DFT (r2SCAN) predicts that scandium hafnium carbide (Sc2HfC3) (Immm) has a net magnetic moment μ of 0.00 μB/atom.
DFT (r2SCAN) gives V2Cr2Tl3RbCl10F2 (P1) a G of 6 GPa and an elastic modulus of 17 GPa.
DFT (r2SCAN) gives cesium palladium selenide (CsPdSe) (P21/c) an enthalpy of formation of -0.84 eV/atom.
r²SCAN+rVV10 predicts that actinium iridium nitride (Ac2IrN3) (Immm) has an average volume per atom of 16.8 Å3/atom.
hybrid DFT (HSE06) predicts that LiCa5V3O9 (C2/m) (remark: the magnetic order is undecided) has a net magnetic moment μ of 0.00 μB/atom.
DFT (r2SCAN) predicts that the (110) face of silver bismuth oxide (AgBi2O4) (P4/ncc) has a γ_surf of 0.38 J/m².
DFT (r2SCAN) predicts that Mg5PtV12O36 (P-1) has a bulk modulus of 55 GPa.
DFT (r2SCAN) predicts that potassium calcium tantalum arsenide (K2CaTaAs3) (Pnma) has a ρ of 4.00 g cm⁻³, a decomposition energy (negative if stable) of 95 meV/atom and a cohesive energy of 3.64 eV/atom.
DFT (r2SCAN) predicts that Sc4NbC4Br (R-3m) has a net magnetic moment μ of 0.00 μB/atom.
DFT (r2SCAN) predicts that ordered Ba0.5Ca0.5H2 (P4/nmm) (remark: without LO-TO splitting) has an ω_max(Γ) of 1092 cm⁻¹.
DFT (r2SCAN) predicts that MoTeO6 (P-1) has a G of 86 GPa and an elastic modulus of 191 GPa.
r²SCAN+rVV10 gives the (001) face of GaOF (Pmmn) an ionisation energy I at the semilocal level of 8.52 eV and an electron affinity at the semilocal level of 4.62 eV.
DFT (r2SCAN) predicts that intermetallic TiTa2W5In (P4/nmm) has a ρ of 15.44 g cm⁻³, a decomposition energy (negative if stable) of 54 meV/atom, a cohesive energy of 7.07 eV/atom and a density of states at the Fermi level of 0.46 per eV per atom.
DFT (r2SCAN) gives intermetallic Fe2Zn (C2/m) a computed bandgap energy of 0.00 eV.
DFT (r2SCAN) predicts that calcium scandium indium sulfide (Ca3Sc8In3S16) (R-3m) has an average volume per atom of 22.6 Å3/atom.
Experimentally, PbO (P4/nmm) has a volume of 19.88 Å³/atom (300 K, diffraction). SCAN gives PbO (R-3) an average volume per atom of 23.5 Å3/atom.
r²SCAN+rVV10 gives intermetallic Cs2InBi3 (R3m) a weighted surface energy γ̄ (Wulff shape) of 0.31 J/m², a dominant facet family's share of the equilibrium crystal shape (ECS) area of 38 %, a flatness of the Wulff polyhedron of 1, a degree of elongation of the equilibrium particle shape of 1.1, a Wadell sphericity of the Wulff polyhedron of 0.96 and a 5 nm particle formation energy of -0.286 eV/atom.
hybrid DFT (HSE06) gives beryllium hafnium nitride (BeHfN2) (P3m1) a computed minimum direct band gap of 3.90 eV.
r²SCAN+rVV10 predicts that AlAg11GdAs3Se16 (Pm) has an average volume per atom of 25.3 Å3/atom.
Experiment gives MnO (Fm-3m) a density of 5.43 g/cm³ (293 K). r²SCAN+U predicts that MnO (I-4m2) has a ρ of 4.46 g cm⁻³ and a decomposition energy (negative if stable) of -56 meV/atom.
r²SCAN+rVV10 predicts that the (11-1) face of Al4Tb3PrCa4Te16 (P1) has a γ_surf of 0.54 J/m².
hybrid DFT (HSE06) gives Hg2In4Sn2SeS11 (C2/m) a computed bandgap energy of 1.62 eV.
DFT (r2SCAN) predicts that intermetallic Ta3Co6Ga2Al (Immm) has a highest magnetic moment on any atom of 1.17 μ_B, a magnetisation μ_0M of 0.45 T, a Fermi-level spin polarization magnitude of 100 % and an energetic preference for ferromagnetism over the lowest-lying alternative ordering of 118 meV per magnetic atom.
DFT (r2SCAN) predicts that the (10-14) face of tantalum rhenium nitride (Ta2ReN) (R-3m) has an electron work function of 4.19 eV.